Simulation summary

According to TM, HfNbW2C4 in Cmmm, #65 has a ΔEf of -0.4 eV/atom. At the r²SCAN level, PtNiSi in F-43m, #216 shows a DOS within ~0.2 eV of EF of 0.503 states/eV per atom, a ⟨vF⟩ of 5.730 10⁵ m/s, a modulus of rigidity (Hill average) of 49.37 GPa, an E_Hill of 137.2 GPa, an elastic modulus C11 of 252.8 GPa and an elastic modulus C12 of 184.8 GPa. At the r²SCAN level, Ga4AlP2As3 in R3m (-1.5% biaxial strain in the (0001) plane) shows a volume of 21 Å³/atom. At the HSE level, NiRh3Zr8 in P422, #89 shows a calculated energy band gap of 0.0 eV. According to MS-B86bl, SrCaAuGa in R3m, #160 (remark: doubtful: it includes the strain energy of another functional's geometry) has a ΔEf of -0.6 eV/atom. At the PET-MAD-S 1.6 (machine-learned potential) level, SnZrCl6 in R-3, #148 (under uniaxial strain of -0.8% in the [0001] direction) shows a volume of 28 Å³/atom. According to GGA-PBEsol, Zn2SnTeSe3 in Cm, #8 has a calculated energy band gap of 0.0 eV. According to rMS-RPBEl, Rb2Li2ThO4 in C2/m, #12 ((010) in-plane biaxial strain of +2.25%) (remark: doubtful: the cell isn't fully relaxed) has a calculated energy band gap of 3.6 eV. According to rVV10, Sn3GeS6Se2 in P3m1, #156 has a modulus of rigidity (Hill average) of 18.87 GPa, an E_Hill of 48.16 GPa, an elastic modulus C11 of 106.5 GPa, an elastic modulus C12 of 35.48 GPa and an elastic modulus C13 of 15.96 GPa. According to GGA-PBEsol, MgTiN2 in R-3m, #166 has a calculated energy band gap of 0.3 eV. At the HSE level, PtGeS in Pca2_1, #29 shows a calculated energy band gap of 1.4 eV. According to HSE12, hexagonal diamond Si in P63/mmc (-0.5% uniaxial strain along [0001]) has a calculated energy band gap of 1.2 eV. As measured, unstrained Si (4-layer polytype, P63/mmc) has a band gap of 1.2 eV (optical transmission). According to GGA-PBEsol, Ir2Cu2Ni in C2/m, #12 (remark: doubtful: it relaxed to a cell whose proportions differ from the given one's by over 8%) has an elastic modulus C13 of 144.3 GPa, an elastic modulus C33 of 399.2 GPa, an elastic modulus C44 of 92.39 GPa, a largest atomic spin magnetic moment of 0.156 μ_B, a Voigt-Reuss-Hill Poisson ratio ν_VRH of 0.296 and a polycrystalline longitudinal elastic wave velocity vl of 5.206 km s⁻¹. According to r²SCAN, Al2SiTe in I-42d, #122 has a length of lattice vector a of 5.958 Å, a unit cell dimension c of 11.91 Å, a density of 3.293 g/cm3 and an average distance from each atom to its closest neighbor of 2.511 Å. At the r²SCAN level, La2Ru2GeSi in P4mm, #99 (P = 8 GPa) shows a volume of 20 Å³/atom. According to PET-MAD-S 1.6 (machine-learned potential), Cu2TlAlS3Se in P1, #1 has a softest optical mode frequency at q = 0 (negative if unstable) of 63.29 cm^-1. According to r²SCAN, hexagonal MnCoGe ((10-10) in-plane biaxial strain of +1.6%) has a softest optical mode frequency at q = 0 (negative if unstable) of -103.2 cm^-1. According to SCAN+rVV10, LaNiGe in I4_1md, #109 (remark: doubtful: it includes the strain energy of another functional's geometry) has a ΔEf of -0.8 eV/atom. At the r²SCAN level, L10 AuCu in P4/mmm, #123 (under uniaxial strain of +1% in the [110] direction) shows a calculated energy band gap of 0.0 eV. At the r²SCAN level, MgTiRhIn in F-43m, #216 (lattice fixed to that of MgTiRhAl) (remark: without LO-TO splitting) shows a highest Γ-point phonon frequency of 355 cm^-1. At the LDA level, ScInAl2N4 in C2/m, #12 (remark: doubtful) shows a hole effective mass (harmonic mean over directions) of 0.531 m₀. According to HSE, WC-type MoP ((11-20) in-plane biaxial strain of +2%, no out-of-plane cell relaxation) has a calculated energy band gap of 0.0 eV. Measurements on unstrained MoP (P-6m2) find a band gap of 0 eV (a metal, no gap). According to LDA, NaGaGeSe4 in I-4, #82 has a ΔEf of -0.5 eV/atom. At the r²SCAN level, AlNbO4 in I4_1md, #109 (remark: without LO-TO splitting) shows a highest Γ-point phonon frequency of 866 cm^-1.